DFT results

With B3LYP, we obtain for Cr3Si-type Mo3Al a lattice parameter a of 4.969 Å. Measurements on it find a = 4.95 Å (A15).
With evGW0, we obtain for Sn2Ta2O7 (Fd-3m, cubic) (at the r2SCAN geometry) a calculated band gap E_g of 2.81 eV.
Calculations on antifluorite potassium sulfide with LAK yield a lattice parameter a of 7.372 Å. Experimentally, K2S (Fm-3m) has a = 7.406 Å (anti-fluorite, 298 K).
Calculations on Tl3CuNb2Se12 (P21/c, monoclinic) with MS2 yield a calculated band gap E_g of 1.21 eV.
With RPBE, we obtain for cesium bismuth telluride (C2/m, monoclinic) (remark: it relaxed far from the starting structure) a lattice parameter a of 53.726 Å, a unit-cell parameter b of 4.512 Å, a unit cell dimension c of 15.322 Å and a β of 97.88 deg. Experimentally, it has a = 51.92, b = 4.402, c = 14.512 Å (single crystal, 293 K, single-crystal X-ray diffraction, on the paper's own axes).
Calculations on calcium tungstate (I41/a, tetragonal) with HSEsol yield an optical dielectric constant of 3.51. Experiment gives it an electronic permittivity of 3.65 (scheelite, in the basal plane).
With MS2, we obtain for cerium vanadate (I41/amd, tetragonal) a formation energy per atom of -3.06 eV/atom.
Calculations on phenakite (beryllium silicate) with MS2 yield a compression modulus of 190 GPa. In the lab, Be2SiO4 (R-3) shows a bulk modulus of 201 GPa (phenakite, high-pressure diffraction).
Calculations on delafossite cuprous chromite with PBE+U yield a highest Γ phonon frequency (with NAC) of 710 cm^-1.
With DFT-PBEsol, we obtain for Mg48Si34O85(OH)62 (Pm, monoclinic) (remark: it relaxed far from the starting structure) an average volume per atom of 10.0 Å3/atom.
Calculations on α-germanium telluride (R3m, rhombohedral) with r2SCANh yield an average volume per atom of 28.1 Å3/atom. When GeTe (Fm-3m) is measured, the volume is 26.81 Å³/atom (diffraction).
With revPBE+D3, we obtain for gamma-InSe (R3m) a formation energy per atom of -0.46 eV/atom. Measurements on it find a formation enthalpy of -118 kJ/mol (rhombohedral, 298 K).